Simulation summary

According to GW (G₀W₀@r2SCAN), Mo2SSeTe2 in C2/m has a calculated bandgap energy of 0.76 eV. At the LAK level, a (111)-oriented Cs2PoI6 surface in Fm-3m (13.5 Å thin film) shows a calculated bandgap energy of 2.22 eV. In the lab, Ag3AsO4 (P-43n) shows a band gap of 1.6 eV (powder). According to HSE06, Ag3AsO4 in R3c (remark: doubtful) has a calculated bandgap energy of 1.29 eV. At the HSE12s level, the (100) surface of KNaLaNbO5 in P4/nmm (11.5 Å film) shows a calculated bandgap energy of 4.30 eV. According to HSE06, Sc9Bi3C2N in P-3m1 has a calculated bandgap energy of 0.00 eV. At the HISS level, a (110)-oriented KSrRhH6 surface in F-43m (10.8 Å thin film) shows a calculated bandgap energy of 4.76 eV. According to PBEsol+D3(BJ), a (11-20)-oriented In2Al3P5 surface in R3m (8.0 Å thin film) has a calculated bandgap energy of 1.29 eV. According to r2SCAN+rVV10, LiSrBi in P4/nmm has a calculated bandgap energy of 0.95 eV. At the HSE06 level, a (100)-oriented BiAlO3 surface in Pnma (5.4 Å thin film) shows a calculated bandgap energy of 4.31 eV. At the revPBE0 level, MgZn4S3Se2 in I-4m2 shows a calculated bandgap energy of 3.80 eV. According to HSE12, Y2SeSTe in Imm2 has a calculated bandgap energy of 2.67 eV. Experiment gives Cu2CdSnSe4 (stannite, I-42m) a band gap of 0.94 eV (direct). At the PBEsol level, Cu2CdSnSe4 in Fmm2 shows a calculated bandgap energy of 0.00 eV. At the HSE06 level, a (001)-oriented CrNi2 surface in I4/mmm (21.3 Å thin film) shows a calculated bandgap energy of 0.00 eV. According to HSEsol, Nb12Cu3Pb in Fm-3 has a calculated bandgap energy of 0.00 eV. At the PBEsol level, PbGeSi16C2 in Cm shows a calculated bandgap energy of 0.00 eV. At the HSE06 level, a (110)-oriented La4Ag3Cu surface in P4/mmm (13.1 Å thin film) shows a calculated bandgap energy of 0.00 eV. In the lab, TaRh (phase not stated) shows a band gap of 0 eV (a metal, no gap). According to HSE06, TaRh in P4/nmm has a calculated bandgap energy of 0.00 eV. At the HSE06 level, Ga6P2As3Sb in Pmm2 shows a calculated bandgap energy of 1.06 eV. At the PBEsol level, a (110)-oriented TiVAl2 surface in P4/mmm (3.8 Å thin film) shows a calculated bandgap energy of 0.00 eV. According to HSE06, a (110)-oriented Mn2Ni4Zn3 surface in C2/m (9.9 Å thin film) has a calculated bandgap energy of 0.00 eV. At the WC level, a (110)-oriented aluminum orthovanadate surface in Cmcm (13.6 Å thin film) shows a calculated bandgap energy of 1.36 eV. According to HISS, the (111) surface of Ni6In2C in Fm-3m (8.6 Å film) has a calculated bandgap energy of 0.00 eV. At the HSEsol level, Sc2CuS in Cmcm shows a calculated bandgap energy of 0.00 eV. At the HSE06 level, Ag2Al2SO3 in C2 shows a calculated bandgap energy of 2.20 eV.